With r²SCAN+SOC, we obtain for Ti₂Zr₄B₃C (space group C2) (lattice fixed to that of Hf₂Zr₄B₃C) a computed band gap of 0.00 eV.
Calculations on CsAgPo (space group P4/nmm) with HSE06 yield a computed band gap of 1.04 eV.
With r2SCAN, we obtain for wurtzite indium nitride (space group P6₃mc) (under +1.5% shear between [11̄00] and [0001]) (remark: doubtful: the gap is so narrow that the bands may be crossed or inverted) a computed band gap of 0.06 eV. Experiment gives unstrained InN (wurtzite, P63mc) a band gap of 0.7 eV (298 K, approximate).
With LDA, we obtain for Ba₂MgO₃ (space group Immm) a computed band gap of 1.72 eV.
With r2SCAN, we obtain for dicalcium cuprate (Ca₂CuO₃) (space group Immm) (-1% (100) biaxial strain) a computed band gap of 0.00 eV. When unstrained Ca2CuO3 (Immm) is measured, the band gap is 1.7 eV (electron spectroscopy).
Calculations on Ga₄AlN₂As₃ (space group R3m) (biaxially strained by +1% in the (0001) plane, cell otherwise fixed) with HSE06 yield a computed band gap of 0.00 eV.
With r²SCAN+rVV10, we obtain for VTi2Se4Te2 (space group C2/m) a computed band gap of 0.00 eV.
Calculations on TiMo (space group Fd3̄m) with HSE06 yield a computed band gap of 0.00 eV.
With GW (G0W0@HSE06), we obtain for Ba₂Ta₂O₇ (space group Imma) a computed band gap of 4.92 eV.
Calculations on CdZn4Se2Te3 (space group R3m) (+2% uniaxial strain along [1-100]) with HISS+SOC yield a computed band gap of 1.16 eV.
Calculations on strontium zinc oxide (SrZnO₂) (space group Pnma) (12 GPa) with AM05 yield a computed band gap of 2.17 eV. In the lab, SrZnO2 (Pnma) shows a band gap of 3.95 eV (nanostructure, optical absorption edge).
Calculations on YTlTe₂ (space group R3̄m) with HISS yield a computed band gap of 1.35 eV.
With LDA, we obtain for B₂NP (space group P3m1) (8 GPa) a computed band gap of 0.00 eV.
With HSE06, we obtain for BaTa₂As₂O₁₁ (space group R3̄m) a computed band gap of 4.42 eV.
With HSE06, we obtain for ordered Sn₀.₂₅Ge₁.₇₅C (space group P3m1) (ε = +1% along [112̄0], all other strain components zero) a computed band gap of 0.00 eV.
With HISS, we obtain for ordered SnSe₀.₇₅Te₀.₂₅ (space group R3̄m) (+0.75% (0001) biaxial strain) a computed band gap of 0.00 eV.
With HSE06, we obtain for Na₂AuCuSe₂ (space group C2/m) a computed band gap of 1.44 eV.
With HSE06, we obtain for zinc silicon phosphide (ZnSiP₂) (space group P4̄m2) a computed band gap of 1.49 eV. Measurements on ZnSiP2 (chalcopyrite, I-42d) find a band gap of 2.07 eV.
Calculations on CsMg₂Zn₂As₃ (space group Pmmm) with r²SCAN+D4 yield a computed band gap of 1.11 eV.
Calculations on Ni₂Cd₃ (space group P3̄m1) (lattice fixed to that of Pd₂Cd₃) with HSE06 yield a computed band gap of 0.00 eV.
Calculations on ordered Ga₀.₆Al₀.₄P₀.₆Sb₀.₄ (space group Imm2) with HSE06 yield a computed band gap of 1.00 eV.
Calculations on L12 Fe₃Ga (space group Pm3̄m) (-2% (001) biaxial strain) with HSE03 yield a computed band gap of 0.00 eV.
Calculations on hexagonal cadmium telluride with GW (G0W0@r²SCAN) yield a computed band gap of 1.68 eV. In the lab, CdTe (P63mc) shows a band gap of 1.47 eV (film, UV-Vis absorption).
Calculations on CsYTl₂I₆ (space group R3) with HSE06 yield a computed band gap of 3.84 eV.
Calculations on LuAlTa₂O₈ (space group P2/m) with revPBE0 yield a computed band gap of 4.76 eV.
With HSE06, we obtain for B2 NiAl (space group Pm-3m) (+2% uniaxial strain along [110], other dimensions held) a computed band gap of 0.00 eV. Experimentally, unstrained NiAl (CsCl structure, Pm-3m) has a band gap of 0 eV (metallic, no gap).
With HSE06, we obtain for Lu₂AsBi (space group R3̄m) (+1.2% (0001) biaxial strain) a computed band gap of 0.00 eV.
Calculations on BiSb₅As₃Se₃ (space group Cm) with PBEsol yield a computed band gap of 0.00 eV.
With rSCAN, we obtain for ordered CsZnAs₀.₅P₀.₅ (space group C2/m) a computed band gap of 0.77 eV.
Calculations on ordered CuGa₀.₅Al₀.₅O₂ (space group P3̄m1) (4 GPa) with r²SCAN+D4 yield a computed band gap of 1.79 eV. Experimentally, CuGa0.5Al0.5O2 (alloy, R-3m) at ambient pressure has a band gap of 2.84 eV (optical absorption).
Calculations on V₃S₂ (space group I4/mmm) (lattice fixed to that of Ta₃S₂) with rVV10 yield a computed band gap of 0.00 eV.
Calculations on ZnTiIrGa (space group F-43m) with PBEsol yield a computed band gap of 0.34 eV.